First-principles data

## tetragonal MoAs [I4_1md, tetragonal], -0.5% equibiaxial strain in (001)
PET-OMAD-S (machine-learned potential) results
volume: 15.8 Å³/atom

## CuAu-ordered InGaSb2 [P-4m2]
PBE results
volume: 33.6 Å³/atom

## TaSi7C8 [R3m], +0.8% uniaxial strain along [0001]
PBE results
volume: 11.1 Å³/atom

## rhombohedral Ba2BiTaO6, uniaxial strain ε = +1% along [1-100]
MACE-MPA-0 (machine-learned potential) results
remark: doubtful: the cells may differ in a second way, such as a distortion that only some of them made, so their differences needn't come from the stated change
volume: 16.4 Å³/atom

## tetragonal CaCdSn2 [P4/mmm, tetragonal], +1.2% equibiaxial strain in (001)
revTPSS results
volume: 25.2 Å³/atom

## trigonal GaAlAs2 [P3m1, trigonal]
PBE results
volume: 23.8 Å³/atom

## CdAlTlTe4 [I-4]
r²SCAN results
volume: 34.8 Å³/atom

## InSbTe3 [C2/m]
r2SCAN+D3(BJ) results
volume: 31.9 Å³/atom

## hexagonal Ti3V2Ge3 [P6_3/mcm, hexagonal], uniaxial strain ε = +1.6% along [0001]
PBE results
volume: 15.4 Å³/atom

## tetragonal MgLa4HgSe8 [I-4, tetragonal]
PET-MAD-S 1.6 (machine-learned potential) results
volume: 26.5 Å³/atom

## w-BN [P63mc], +1.5% uniaxial strain along [0001]
MACE-MPA-0+D3(BJ) (machine-learned potential) results
volume: 5.8 Å³/atom
experimental value: unstrained BN (F-43m): volume = 5.91 Å³/atom (diffraction)

## trigonal Hg2SSe [P3m1, trigonal], -1.2% equibiaxial strain in (0001)
PET-OMat-S (machine-learned potential) results
volume: 28.5 Å³/atom